At the PBEsol level, Au2AgN (P4/mmm) shows an enthalpy of formation of 0.74 eV atom⁻¹.

At the SCAN level, Ba2TiSnO6 (P4/mmm) (+2.4% biaxial strain in the (001) plane) shows a mean atomic volume of 13.8 Å³ per atom.

At the PBEsol level, PtLa2Si6 (Amm2) (-2.4% biaxial strain parallel to (001), zero out-of-plane strain) shows a calculated band gap of 0.00 eV.

At the PBEsol level, Mg3PbS4 (R3m) (remark: doubtful) shows a reciprocal of the direction-averaged inverse hole effective mass of 1.979 m_0.

According to PBE, Nb2TiRe (P2/m) (-2.4% biaxial strain in the (001) plane) has a density of states within about 0.2 eV of the Fermi energy of 1.077 states/eV per atom, a total energy per atom referenced to zero strain of 16.51 meV per atom and an average in-plane stress (tensile positive) of -6.111 GPa.

According to PBE, Zn5C2Te (P-62m) has an elastic constant C44 of 19.97 GPa, a ν (Hill average) of 0.310, a polycrystalline longitudinal elastic wave velocity vl of 4.407 km s⁻¹, a transverse sound velocity vt of the polycrystalline aggregate of 2.314 km s⁻¹ and a θD from the mean sound velocity of 299.1 K.

According to r2SCAN, BaSrTi2O6 (BST 50/50) (Amm2) (at 4 GPa) (remark: doubtful) has a reciprocal of the direction-averaged inverse hole effective mass of 1.179 m_0.

According to r2SCAN, NbN (niobium(III) nitride) (P63mc) has a mean atomic volume of 13.1 Å³ per atom. Experimentally, NbN (Fm-3m) has a volume of 10.52 Å³/atom (diffraction).

According to PBE, HgMgF4 (Cmmm) (-1.6% biaxial strain parallel to (100)) has a cell length a of 7.262 Å, a cell length b of 7.155 Å, a lattice parameter c of 3.247 Å, a ρ_calc of 5.922 g/cm^3, a ⟨dNN⟩ of 2.048 Å and a shortest Mg–neighbor distance in the first coordination shell of 1.957 Å.

According to r2SCAN, Sn2PdAu (P3m1) has an enthalpy of formation of -0.33 eV atom⁻¹.

At the PET-MAD-S 1.6 (machine-learned potential) level, NbRuN2 (P4/mmm) (remark: without LO-TO splitting) shows a highest-frequency Γ mode without LO–TO splitting of 420 cm-1.

At the r2SCAN level, Al4B4P5As3 (P3m1) (remark: doubtful: it includes the strain energy of another functional's geometry) shows an enthalpy of formation of -0.23 eV atom⁻¹.

According to PET-OMat-S+D3(BJ) (machine-learned potential), GaInO3 (Cm) (+3.6% biaxial strain parallel to (001)) has a total energy per atom referenced to zero strain of 18.23 meV per atom and an average in-plane stress (tensile positive) of 6.813 GPa.

According to PBE, YAgTe2 (P4/mmm) (at 1 GPa) has a mean atomic volume of 28.5 Å³ per atom.

According to PBEsol+U, MnVSr3O8 (R3m) (+3% biaxial strain parallel to (0001)) has a maximum local spin moment of 1.578 Bohr magnetons.

According to LDA, a 2D sheet of Bi2MnS4 has a maximum local spin moment of 4.619 Bohr magnetons.